GGA-PBE run on MgZnO2 [P-4m2], -2% biaxial strain in the (001) plane finished: atomic volume = 12.1 Å³/atom
PET-OMat-S (machine-learned potential) run on Hf2TiO6 [P-3m1] finished: atomic volume = 10.4 Å³/atom
PBE+U run on orthorhombic PrFeO3 finished: atomic volume = 12.3 Å³/atom [observed: volume = 11.90 Å³/atom (diffraction)]
GGA-PBE run on NaInClI [R3m], external pressure of 2 GPa finished: atomic volume = 30.3 Å³/atom
SevenNet-0 (machine-learned potential) run on ordered Sn0.5Si0.5O2 [P2], (001) biaxial strain, ε = +1% finished: atomic volume = 16.2 Å³/atom
PET-MAD-S 1.6 (machine-learned potential) run on indium monoarsenide finished: atomic volume = 28.4 Å³/atom [observed: volume = 27.79 Å³/atom (diffraction)]
GGA-PBEsol run on LaEuP2O8 [I-4m2], (110) biaxial strain, ε = -2% finished: atomic volume = 13.0 Å³/atom
r²SCAN run on aluminium, face-centered cubic starting structure finished: atomic volume = 15.9 Å³/atom [observed: volume = 16.60 Å³/atom (diffraction)]
PET-OMat-S (machine-learned potential) run on Sr2TiRuO6 [P4/mmm] finished: atomic volume = 12.3 Å³/atom
rVV10 run on NbWS4 [P-6m2] finished: atomic volume = 19.3 Å³/atom
SevenNet-0 (machine-learned potential) run on rock salt indium mononitride finished: atomic volume = 13.1 Å³/atom [observed: InN (P63mc): volume = 15.39 Å³/atom (diffraction)]
GGA-PBEsol run on GaAlNSb [Pmm2] finished: atomic volume = 18.2 Å³/atom
r²SCAN run on FeGa4 [Im-3m] (remark: doubtful) finished: atomic volume = 16.7 Å³/atom
PET-OMat-S (machine-learned potential) run on rhombohedral Bi [R-3m], -1.5% biaxial strain in the (0001) plane finished: atomic volume = 36.1 Å³/atom [observed: unstrained Bi (R-3m): volume = 34.99 Å³/atom (4 K, diffraction)]
AM05 run on CsCl-type caesium bromide [Pm-3m] finished: atomic volume = 40.7 Å³/atom
GFN1-xTB (tight binding) run on MoW3S8 [Imm2], -2% biaxial strain in the (010) plane finished: atomic volume = 16.6 Å³/atom
LDA run on La4Y2O9 [C2/m], (001) biaxial strain, ε = -0.8% finished: atomic volume = 14.8 Å³/atom
GGA-PBEsol run on PtNiSi [I-4m2] finished: atomic volume = 13.8 Å³/atom
Stillinger-Weber (force field) run on Cd2SSe [P3m1], -1.2% biaxial strain in the (0001) plane finished: atomic volume = 25.8 Å³/atom
PET-OMat-S (machine-learned potential) run on W2PtNi [Pmmm] finished: atomic volume = 14.6 Å³/atom
SevenNet-0 (machine-learned potential) run on hexagonal La2O2S [P-3m1] finished: atomic volume = 19.9 Å³/atom [observed: volume = 19.70 Å³/atom (diffraction)]
MACE-MPA-0 (machine-learned potential) run on La [Fm-3m], at 8 GPa finished: atomic volume = 29.8 Å³/atom [observed: La (P63/mmc) at ambient pressure: volume = 37.42 Å³/atom (diffraction)]
GGA-PBE run on SnGeO2S2 [Cmmm] finished: atomic volume = 15.9 Å³/atom
MACE-MPA-0 (machine-learned potential) run on Pb3GeSn2 [Imm2] finished: atomic volume = 36.7 Å³/atom